Relaxed structures from a DFT study of Co on Ga's site in Ga2O3 (C2/m)

They can include metastable forms and reference structures, such as a clean host or a free molecule. Learned potentials proposed many of the starting structures, and made any amorphous part.

A periodic cell (CoGa31O48, charge +1, net moment 5 μB), relaxed in HSE06:
80
Lattice="7.5168 1.5199 -5.6385 -6.1282 7.5993 -0.0024 4.7396 7.5993 5.6432" pbc="T T T"
O 3.423 6.08 -5.298
Ga 5.306 3.023 -4.597
Ga 5.309 6.042 -4.606
O 7.217 3.036 -4.266
O 1.096 7.598 -4.274
Ga 8.201 4.557 -3.977
Ga 2.082 6.073 -3.999
Ga 2.068 9.116 -3.972
O 4.962 1.509 -3.437
O 4.954 4.54 -3.447
O 4.981 7.555 -3.449
O 2.55 3.045 -2.191
O 2.536 6.096 -2.219
O 8.676 7.589 -2.207
O 2.572 9.137 -2.208
O 2.569 12.137 -2.212
Ga 5.438 4.558 -1.689
Ga -0.685 6.079 -1.678
Ga 5.42 7.579 -1.67
Ga -0.708 9.117 -1.667
Ga 5.486 10.627 -1.466
O 0.293 4.558 -1.374
O 6.426 6.069 -1.382
O 0.288 7.604 -1.355
O 6.429 9.09 -1.374
O 0.281 10.636 -1.365
O 6.427 12.164 -1.382
Ga 2.189 4.584 -1.073
Ga 2.206 7.61 -1.051
Ga 2.201 1.525 -1.046
Ga 8.335 6.069 -1.045
Ga 8.347 9.1 -1.042
Ga 2.185 10.639 -1.038
O 4.085 4.587 -0.391
O -2.042 6.035 -0.394
O 4.088 7.605 -0.362
O 10.221 9.111 -0.357
O 4.09 13.663 -0.371
O -2.036 9.144 -0.349
O 4.072 10.633 -0.321
O 2.049 3.028 0.384
O 2.027 6.088 0.359
O -4.06 7.632 0.405
O 8.166 7.589 0.363
O 2.025 9.116 0.366
O 8.154 10.629 0.357
O 2.02 12.142 0.361
Ga -2.191 10.728 0.928
Co -2.192 7.505 0.972
Ga 3.922 15.19 1.042
Ga 3.918 6.114 1.053
Ga 3.916 9.117 1.077
Ga 3.909 12.159 1.07
O -0.294 4.555 1.362
O 5.83 6.082 1.368
O -0.339 7.603 1.394
O 5.839 9.121 1.374
O -0.33 10.616 1.387
O 5.835 12.148 1.363
Ga 0.692 6.07 1.664
Ga 6.827 7.597 1.668
Ga 0.7 9.115 1.662
Ga 6.835 10.637 1.681
Ga 0.674 12.153 1.653
O 3.588 4.565 2.178
O 3.572 7.608 2.22
O 3.57 10.637 2.221
O 3.579 13.678 2.202
O -2.493 9.122 2.286
O 1.146 9.102 3.431
O 1.152 12.134 3.418
O 1.149 15.194 3.452
Ga 4.051 7.596 3.989
Ga 4.048 10.633 3.986
Ga -2.1 12.157 3.955
O 5.037 9.115 4.283
O -1.099 13.669 4.269
Ga 0.829 10.625 4.587
Ga 0.808 13.645 4.559
O 2.701 10.625 5.274

A periodic cell (CoGa31O48, net moment 4 μB), relaxed in HSE06 with forces of up to 0.12 eV/Å left:
80
Lattice="7.5168 1.5199 -5.6385 -6.1282 7.5993 -0.0024 4.7396 7.5993 5.6432" pbc="T T T"
O 3.421 6.072 -5.281
Ga 5.317 3.036 -4.598
Ga 5.311 6.073 -4.596
O 7.232 3.034 -4.269
O 1.103 7.603 -4.272
Ga 8.215 4.557 -3.975
Ga 2.085 6.08 -3.978
Ga 2.096 9.118 -3.972
O 4.974 1.518 -3.441
O 4.972 4.552 -3.439
O 4.969 7.577 -3.434
O 2.548 3.045 -2.21
O 2.544 6.078 -2.204
O 8.666 7.603 -2.205
O 2.549 9.12 -2.199
O 2.545 12.16 -2.202
Ga 5.43 4.559 -1.664
Ga -0.698 6.077 -1.667
Ga 5.423 7.599 -1.662
Ga -0.699 9.119 -1.668
Ga 5.426 10.634 -1.662
O 0.293 4.558 -1.375
O 6.417 6.08 -1.368
O 0.288 7.599 -1.368
O 6.417 9.115 -1.37
O 0.291 10.639 -1.375
O 6.418 12.154 -1.37
Ga 2.212 1.529 -1.052
Ga 2.202 4.56 -1.047
Ga 8.329 6.081 -1.045
Ga 2.201 7.598 -1.048
Ga 8.329 9.117 -1.04
Ga 2.202 10.64 -1.046
O 4.09 4.567 -0.364
O -2.036 6.049 -0.371
O 4.087 7.6 -0.357
O -2.036 9.146 -0.372
O 10.223 9.114 -0.363
O 4.088 10.637 -0.358
O 4.092 13.678 -0.364
O 2.032 3.042 0.361
O 2.033 6.085 0.363
O -4.074 7.597 0.365
O 8.164 7.596 0.365
O 2.034 9.115 0.365
O 8.164 10.636 0.364
O 2.037 12.158 0.36
Ga 3.926 6.079 1.049
Co -2.194 7.598 1.036
Ga -2.208 10.641 1.044
Ga 3.926 12.158 1.047
Ga 3.929 15.197 1.045
Ga 3.927 9.119 1.05
O -0.293 4.554 1.37
O 5.839 6.079 1.375
O -0.303 7.597 1.366
O 5.839 9.116 1.377
O -0.294 10.641 1.368
O 5.837 12.159 1.371
Ga 0.695 6.07 1.66
Ga 6.828 7.598 1.67
Ga 0.694 9.125 1.66
Ga 6.824 10.639 1.662
Ga 0.697 12.158 1.66
O 3.582 4.562 2.205
O 3.585 7.598 2.206
O -2.549 9.136 2.206
O 3.584 10.638 2.206
O 3.585 13.679 2.201
O 1.15 9.11 3.432
O 1.157 12.148 3.433
O 1.158 15.196 3.444
Ga 4.049 7.596 3.978
Ga 4.048 10.636 3.979
Ga -2.083 12.157 3.976
O 5.038 9.115 4.274
O -1.091 13.676 4.271
Ga 0.813 10.631 4.594
Ga 0.823 13.665 4.589
O 2.704 10.627 5.274

A periodic cell (CoGa31O48, charge +1, net moment 1 μB), relaxed in DD-RSH-CAM with forces of up to 0.11 eV/Å left:
80
Lattice="7.5168 1.5199 -5.6385 -6.1282 7.5993 -0.0024 4.7396 7.5993 5.6432" pbc="T T T"
O 3.445 6.089 -5.272
Ga 5.322 3.028 -4.6
Ga 5.326 6.049 -4.63
O 7.239 3.028 -4.279
O 1.117 7.605 -4.28
Ga 8.204 4.553 -3.978
Ga 2.082 6.079 -3.983
Ga 2.086 9.117 -3.949
O 5.024 7.659 -3.474
O 5.004 1.513 -3.435
O 5.006 4.565 -3.448
O 2.52 3.038 -2.197
O 2.518 6.085 -2.203
O 8.619 7.599 -2.208
O 2.511 9.122 -2.181
O 2.505 12.154 -2.202
Ga 5.425 4.559 -1.666
Ga -0.672 6.083 -1.667
Ga -0.679 9.108 -1.666
Ga 5.441 7.614 -1.642
Ga 5.439 10.614 -1.641
O 0.283 4.557 -1.357
O 6.398 6.085 -1.391
O 0.293 7.597 -1.356
O 6.419 9.114 -1.351
O 0.268 10.637 -1.357
O 6.402 12.143 -1.391
Ga 2.183 1.53 -1.055
Ga 2.196 4.567 -1.046
Ga 8.319 6.078 -1.04
Ga 2.2 7.598 -1.027
Ga 8.33 9.11 -1.034
Ga 2.187 10.642 -1.028
O 4.076 4.554 -0.371
O 4.081 7.6 -0.373
O 10.209 9.113 -0.367
O 4.079 10.63 -0.375
O 4.08 13.676 -0.367
O -2.036 6.118 -0.341
O -2.039 9.069 -0.338
O 2.053 3.02 0.376
O 2.03 6.082 0.38
O -4.019 7.594 0.419
O 8.169 7.591 0.374
O 2.026 9.107 0.386
O 8.176 10.64 0.368
O 2.039 12.153 0.369
Co -2.192 7.592 0.972
Ga -2.195 10.658 1.02
Ga 3.934 12.158 1.042
Ga 3.934 15.194 1.039
Ga 3.928 6.077 1.052
Ga 3.929 9.116 1.052
O -0.298 4.549 1.354
O 5.842 6.073 1.366
O -0.356 7.592 1.355
O 5.846 9.116 1.374
O -0.303 10.638 1.365
O 5.851 12.158 1.359
Ga 0.668 6.07 1.656
Ga 6.818 7.594 1.668
Ga 0.665 9.116 1.656
Ga 6.824 10.636 1.66
Ga 0.691 12.153 1.658
O 3.611 4.543 2.204
O 3.627 7.593 2.205
O -2.493 9.045 2.166
O 3.626 10.638 2.2
O 3.623 13.678 2.207
O 1.105 9.101 3.428
O 1.128 12.148 3.441
O 1.104 15.191 3.46
Ga 4.043 7.592 3.984
Ga 4.051 10.633 3.976
Ga -2.091 12.151 3.983
O 5.024 9.111 4.293
O -1.107 13.67 4.286
Ga 0.804 10.618 4.59
Ga 0.793 13.654 4.584
O 2.694 10.636 5.259

A periodic cell (CoGa31O48, charge +1, net moment 5 μB), relaxed in DD-RSH-CAM with forces of up to 0.19 eV/Å left:
80
Lattice="7.5168 1.5199 -5.6385 -6.1282 7.5993 -0.0024 4.7396 7.5993 5.6432" pbc="T T T"
O 3.446 6.097 -5.269
Ga 5.315 3.027 -4.602
Ga 5.325 6.043 -4.624
O 7.227 3.033 -4.278
O 1.104 7.597 -4.279
Ga 8.201 4.552 -3.98
Ga 2.08 6.078 -3.984
Ga 2.061 9.116 -3.957
O 5.029 7.646 -3.458
O 5.004 1.511 -3.439
O 5.004 4.558 -3.447
O 2.514 3.036 -2.197
O 2.518 6.084 -2.204
O 8.62 7.596 -2.205
O 2.51 9.12 -2.19
O 2.506 12.154 -2.204
Ga 5.429 4.55 -1.666
Ga -0.673 6.084 -1.671
Ga -0.68 9.104 -1.671
Ga 5.442 7.599 -1.634
Ga 5.439 10.63 -1.632
O 0.285 4.558 -1.358
O 6.402 6.074 -1.384
O 0.295 7.596 -1.353
O 6.414 9.115 -1.367
O 0.272 10.63 -1.36
O 6.406 12.154 -1.382
Ga 2.178 1.527 -1.057
Ga 2.198 4.565 -1.05
Ga 8.318 6.074 -1.039
Ga 2.203 7.598 -1.032
Ga 8.327 9.11 -1.035
Ga 2.189 10.641 -1.033
O 4.079 4.552 -0.374
O -2.036 6.117 -0.359
O 4.084 7.598 -0.371
O -2.04 9.07 -0.356
O 10.207 9.113 -0.369
O 4.079 10.634 -0.373
O 4.077 13.674 -0.371
O 2.054 3.016 0.379
O 2.042 6.077 0.375
O -4.054 7.594 0.417
O 8.166 7.592 0.37
O 2.039 9.11 0.38
O 8.171 10.641 0.366
O 2.038 12.149 0.368
Co -2.194 7.593 1.046
Ga -2.195 10.665 1.022
Ga 3.931 12.157 1.043
Ga 3.927 15.191 1.037
Ga 3.932 6.081 1.052
Ga 3.933 9.117 1.05
O -0.295 4.556 1.358
O 5.842 6.074 1.366
O -0.319 7.592 1.351
O 5.848 9.116 1.37
O -0.3 10.631 1.367
O 5.848 12.157 1.36
Ga 0.697 6.063 1.657
Ga 6.82 7.594 1.666
Ga 0.694 9.124 1.656
Ga 6.823 10.637 1.661
Ga 0.688 12.154 1.655
O 3.612 4.552 2.202
O 3.625 7.596 2.204
O -2.489 9.062 2.183
O 3.625 10.637 2.2
O 3.621 13.675 2.203
O 1.106 9.105 3.432
O 1.12 12.149 3.438
O 1.099 15.192 3.456
Ga 4.042 7.595 3.984
Ga 4.049 10.637 3.977
Ga -2.092 12.156 3.981
O 5.02 9.114 4.289
O -1.11 13.673 4.283
Ga 0.804 10.623 4.591
Ga 0.79 13.658 4.581
O 2.692 10.64 5.26

A periodic cell (CoGa31O48), relaxed in DD-RSH-CAM with forces of up to 0.15 eV/Å left:
80
Lattice="7.5168 1.5199 -5.6385 -6.1282 7.5993 -0.0024 4.7396 7.5993 5.6432" pbc="T T T"
O 3.435 6.081 -5.271
Ga 5.331 3.042 -4.6
Ga 5.321 6.097 -4.599
O 7.246 3.033 -4.271
O 1.121 7.609 -4.275
Ga 8.21 4.561 -3.979
Ga 2.085 6.082 -3.978
Ga 2.115 9.121 -3.971
O 5.023 7.656 -3.484
O 5.015 1.522 -3.434
O 5.017 4.568 -3.442
O 2.509 3.032 -2.196
O 2.509 6.075 -2.197
O 8.624 7.603 -2.204
O 2.504 9.123 -2.188
O 2.497 12.161 -2.199
Ga 5.429 4.566 -1.658
Ga -0.692 6.087 -1.653
Ga 5.426 7.617 -1.693
Ga -0.691 9.112 -1.654
Ga 5.426 10.618 -1.688
O 0.278 4.562 -1.363
O 6.4 6.093 -1.382
O 0.292 7.599 -1.366
O 6.412 9.117 -1.35
O 0.272 10.64 -1.361
O 6.404 12.142 -1.381
Ga 2.193 1.515 -1.035
Ga 2.191 4.555 -1.034
Ga 8.316 6.085 -1.039
Ga 2.199 7.598 -1.032
Ga 8.321 9.117 -1.034
Ga 2.188 10.641 -1.031
O 4.079 4.55 -0.369
O 4.086 7.596 -0.379
O -2.042 9.069 -0.351
O 10.213 9.118 -0.368
O 4.082 10.636 -0.378
O 4.084 13.68 -0.368
O -2.042 6.129 -0.349
O 2.047 3.032 0.373
O 2.038 6.082 0.375
O -4.031 7.597 0.393
O 8.174 7.595 0.376
O 2.037 9.113 0.38
O 8.178 10.641 0.376
O 2.044 12.158 0.372
Ga 3.933 6.068 1.042
Co -2.195 7.602 0.957
Ga 3.936 9.115 1.037
Ga -2.197 10.616 1.046
Ga 3.941 12.161 1.037
Ga 3.942 15.203 1.042
O -0.289 4.556 1.359
O 5.847 6.071 1.365
O -0.327 7.596 1.361
O 5.847 9.117 1.374
O -0.289 10.638 1.366
O 5.853 12.16 1.367
Ga 0.666 6.087 1.653
Ga 6.818 7.594 1.66
Ga 0.665 9.106 1.656
Ga 6.825 10.637 1.662
Ga 0.695 12.152 1.663
O 3.624 4.544 2.205
O 3.636 7.592 2.199
O -2.494 9.06 2.161
O 3.635 10.639 2.197
O 3.634 13.682 2.206
O 1.109 9.112 3.437
O 1.122 12.159 3.446
O 1.107 15.194 3.444
Ga 4.046 7.594 3.982
Ga 4.048 10.636 3.98
Ga -2.083 12.151 3.983
O 5.023 9.113 4.284
O -1.105 13.673 4.28
Ga 0.803 10.632 4.602
Ga 0.805 13.677 4.606
O 2.697 10.644 5.268

A periodic cell (CoGa31O48, net moment 4 μB), relaxed in DD-RSH-CAM with forces of up to 0.21 eV/Å left:
80
Lattice="7.5168 1.5199 -5.6385 -6.1282 7.5993 -0.0024 4.7396 7.5993 5.6432" pbc="T T T"
O 3.434 6.077 -5.27
Ga 5.324 3.032 -4.604
Ga 5.321 6.072 -4.595
O 7.237 3.034 -4.275
O 1.11 7.599 -4.278
Ga 8.211 4.555 -3.979
Ga 2.083 6.079 -3.98
Ga 2.087 9.117 -3.976
O 5.014 1.515 -3.444
O 5.015 4.548 -3.442
O 5.01 7.579 -3.437
O 2.505 3.041 -2.204
O 2.503 6.08 -2.198
O 8.626 7.598 -2.2
O 2.505 9.121 -2.197
O 2.504 12.159 -2.2
Ga 5.435 4.559 -1.659
Ga -0.692 6.076 -1.664
Ga 5.43 7.595 -1.662
Ga -0.691 9.121 -1.665
Ga 5.432 10.64 -1.661
O 0.286 4.558 -1.367
O 6.411 6.078 -1.36
O 0.282 7.599 -1.364
O 6.406 9.117 -1.36
O 0.285 10.639 -1.366
O 6.414 12.157 -1.362
Ga 2.196 1.526 -1.047
Ga 2.195 4.559 -1.04
Ga 8.321 6.078 -1.038
Ga 2.195 7.6 -1.035
Ga 8.319 9.115 -1.038
Ga 2.196 10.641 -1.037
O 4.081 4.567 -0.372
O -2.045 6.055 -0.382
O 4.081 7.603 -0.371
O -2.045 9.14 -0.385
O 10.211 9.112 -0.374
O 4.083 10.639 -0.37
O 4.085 13.676 -0.374
O 2.044 3.039 0.371
O 2.042 6.081 0.374
O -4.068 7.597 0.38
O 8.171 7.595 0.373
O 2.042 9.119 0.377
O 8.172 10.636 0.371
O 2.045 12.156 0.373
Ga 3.932 6.081 1.042
Co -2.185 7.599 1.01
Ga 3.933 9.119 1.041
Ga -2.198 10.642 1.043
Ga 3.935 12.159 1.039
Ga 3.936 15.196 1.036
O -0.282 4.554 1.362
O 5.846 6.079 1.365
O -0.292 7.596 1.361
O 5.846 9.119 1.368
O -0.284 10.64 1.362
O 5.846 12.159 1.363
Ga 0.691 6.073 1.659
Ga 6.821 7.598 1.663
Ga 0.689 9.121 1.659
Ga 6.822 10.64 1.659
Ga 0.693 12.158 1.657
O 3.622 4.564 2.2
O 3.629 7.6 2.203
O -2.508 9.137 2.204
O 3.627 10.64 2.201
O 3.629 13.679 2.198
O 1.11 9.114 3.438
O 1.117 12.152 3.436
O 1.114 15.196 3.444
Ga 4.052 7.596 3.983
Ga 4.048 10.638 3.983
Ga -2.08 12.156 3.978
O 5.025 9.118 4.28
O -1.102 13.674 4.277
Ga 0.807 10.634 4.601
Ga 0.808 13.667 4.594
O 2.694 10.629 5.268
